Computed values

- B1 GaN: r2SCANh (remark: without LO-TO splitting) ω_max(Γ) 262 cm⁻¹; vs experimental value: GaN (F-43m): highest zone-centre phonon 552 cm⁻¹